Calculations on β-PbO in Pbcm with rVV10 yield an average volume per atom of 20.0 Å^3/atom. When it is measured, the volume is 19.08 Å³/atom (diffraction).

Calculations on Al4PAs3 in Pmm2 with GFN1-xTB (tight binding) yield an average volume per atom of 21.5 Å^3/atom.

With PET-MAD-S 1.6 (machine-learned potential), we obtain for Al₅P₂AsN₂ in I4̄m2, No. 119 (at a pressure of 3 GPa) an average volume per atom of 15.7 Å^3/atom.

With PET-MAD-S 1.6+D3(BJ) (machine-learned potential), we obtain for KNa₃TiS₄ in P4̄3m, No. 215 an average volume per atom of 31.0 Å^3/atom.

Calculations on ordered Ga₀.₇₅Al₀.₂₅Sb₀.₂₅As₀.₇₅ in Pmm2, No. 25 with LDA yield an average volume per atom of 23.6 Å^3/atom.

Calculations on RbTl2NbSe4 in I-42m (at 3 GPa) with MACE-MPA-0 (machine-learned potential) yield an average volume per atom of 29.1 Å^3/atom.

With r²SCAN+D3(BJ)-ATM, we obtain for Ca₂O₅I in C2, No. 5 an average volume per atom of 15.8 Å^3/atom.

With PBEsol+U, we obtain for Cd₃Nd in Fm3̄m, No. 225 (remark: not the ground state) an average volume per atom of 24.2 Å^3/atom.

With r²SCAN+D3(BJ), we obtain for β-SeO2 in Pmc21 (+1.6% biaxial strain in the (001) plane) an average volume per atom of 14.4 Å^3/atom. Experiment gives unstrained SeO2 (P42/mbc) a volume of 14.65 Å³/atom (173 K, diffraction).

With r²SCAN+D3(BJ), we obtain for Sb4SSe3Te2 in R3m an average volume per atom of 28.3 Å^3/atom.

Calculations on VNb₅N₃ in Cm, No. 8 with PET-OMat-S (machine-learned potential) yield an average volume per atom of 13.3 Å^3/atom.

Calculations on CaO₂ in Immm, No. 71 (at a pressure of 2.5 GPa) with vdW-DF-cx yield an average volume per atom of 12.4 Å^3/atom.

Calculations on CuGePSe in R3m, No. 160 with HSE06 yield an average volume per atom of 20.5 Å^3/atom.

With r2SCAN, we obtain for LiHS in Ama2 an average volume per atom of 15.7 Å^3/atom. As measured, it has a volume of 15.90 Å³/atom (diffraction).

With PBEsol, we obtain for ordered Mg₀.₇₅Zn₀.₂₅Te in Cm, No. 8 an average volume per atom of 32.0 Å^3/atom.

With r2SCAN, we obtain for Zr₃RuPd₂Al₃ in P6̄2m, No. 189 an average volume per atom of 17.6 Å^3/atom.

Calculations on Cu2GeS2Te in Imm2 (-2% uniaxial strain along [010]) with r²SCAN-L yield an average volume per atom of 20.9 Å^3/atom.

With r2SCAN, we obtain for L12 PtPd3 in Pm-3m (-3% biaxial strain in the (001) plane) an average volume per atom of 14.7 Å^3/atom.

Calculations on ordered Mg₀.₂₅Zn₀.₅Cd₀.₂₅Te₀.₂₅S₀.₂₅Se₀.₅ in Pm, No. 6 with HSE06 yield an average volume per atom of 26.0 Å^3/atom.

With PBEsol, we obtain for NbRu₃ in P6₃/mmc, No. 194 an average volume per atom of 14.3 Å^3/atom.

Calculations on ordered Si₀.₅Sn₀.₅ in P6₃mc, No. 186 (biaxial ε∥ = -1%, (0001) plane) with HSE06 yield an average volume per atom of 26.7 Å^3/atom.

With PBEsol, we obtain for In₂Al₃AsBi₄ in R3m, No. 160 an average volume per atom of 32.3 Å^3/atom.

With LDA, we obtain for AsCl₂Br in P1, No. 1 an average volume per atom of 27.0 Å^3/atom.

With rev-vdW-DF2, we obtain for TiSnPtS₆ in R3, No. 146 (at a pressure of 8 GPa) an average volume per atom of 18.0 Å^3/atom.